Be2CdZn3Te6 (P3m1) (+1.5% shear strain between [1-100] and [11-20]) was studied in PBEsol (remark: without LO-TO splitting), where its highest zone-center phonon frequency equals 482 cm⁻¹.
tetragonal Ga2 Te4 Zn1 (#111) (on the lattice of ZnAl2Te4) was studied in PBEsol (remark: without LO-TO splitting), where its highest zone-center phonon frequency equals 225 cm⁻¹.
Within PET-MAD-S 1.6 (machine-learned potential), tetragonal Ba1 Ga1 In1 Mg2 (#107) (remark: without LO-TO splitting) is found to have a highest zone-center phonon frequency of 210 cm⁻¹.
α-nitrogen (N) (at 3 GPa) was studied in vdW-DF3-opt1 (remark: without LO-TO splitting), where its highest zone-center phonon frequency equals 2343 cm⁻¹. Measurements on N2 (Pa-3) at ambient pressure find a highest zone-centre phonon of 2328 cm⁻¹ (Raman).
Within r²SCAN+rVV10, gamma-GeTe (Pnma) (+2% biaxial strain in the (001) plane) (remark: without LO-TO splitting) is found to have a highest zone-center phonon frequency of 163 cm⁻¹. Measurements on unstrained GeTe (rhombohedral ferroelectric, R3m) find a highest zone-centre phonon of 127 cm⁻¹ (Raman scattering).
Within PBEsol, monoclinic Hg1 Mg1 O3 Zn1 (#10) (-2% uniaxial strain along [001]) (remark: without LO-TO splitting) is found to have a highest zone-center phonon frequency of 679 cm⁻¹.
rhombohedral Ca1 Cu4 P2 (#166) was studied in MACE-MPA-0 (machine-learned potential) (remark: without LO-TO splitting), where its highest zone-center phonon frequency equals 270 cm⁻¹.
La3Au3SbP2H3 (R3) (on the lattice of La3Au3SbAs2H3) was studied in r2SCAN (remark: without LO-TO splitting), where its highest zone-center phonon frequency equals 1230 cm⁻¹.
Within PBEsol, Nb2Ru (P-3m1) (at 8 GPa) (remark: without LO-TO splitting) is found to have a highest zone-center phonon frequency of 263 cm⁻¹.
Within r2SCAN, monoclinic O4 Te1 Zn1 (#13) (at 12 GPa) (remark: without LO-TO splitting) is found to have a highest zone-center phonon frequency of 846 cm⁻¹.
Within GFN1-xTB (tight binding), tetragonal Al2 Ga1 In2 P5 (#119) (remark: without LO-TO splitting) is found to have a highest zone-center phonon frequency of 386 cm⁻¹.
Within PBEsol, rhombohedral Bi1 H4 P3 Ra4 (#160) (remark: without LO-TO splitting) is found to have a highest zone-center phonon frequency of 2106 cm⁻¹.